Calculated properties

| formula | space group | system | method | remark | ω_max(Γ) [cm⁻¹] | measured |
|---|---|---|---|---|---|---|
| Zn4S2SeTe | P3m1 | - | MACE-MPA-0 (machine-learned potential) | without LO-TO splitting | 303 | - |
| TiN | Fm-3m | on the lattice of HfN | PBE+rVV10L | without LO-TO splitting | 305 | - |
| Ir2Pt3PdSi3 | Amm2 | - | MACE-MPA-0 (machine-learned potential) | without LO-TO splitting | 420 | - |
| B1 LiCl | - | +1% biaxial strain in the (110) plane | DFT (PBEsol) | without LO-TO splitting | 205 | LiCl (Fm-3m): highest zone-centre phonon = 201 cm⁻¹ (film, far-infrared transmission) |
| Ga | Cmce | +3.6% biaxial strain in the (100) plane | DFT (PBEsol) | without LO-TO splitting | 231 | unstrained Ga (Cmce): highest zone-centre phonon = 246 cm⁻¹ (Raman scattering) |
| ordered Mg0.5Zn0.5O | C2/m | - | DFT (PBEsol) | without LO-TO splitting | 534 | - |
| ordered Ta0.25Nb0.75P | C2 | +3% biaxial strain in the (001) plane | DFT (PBEsol) | without LO-TO splitting | 395 | - |
| GaIn2AsSb2 | Imm2 | - | DFT (PBEsol) | without LO-TO splitting | 221 | - |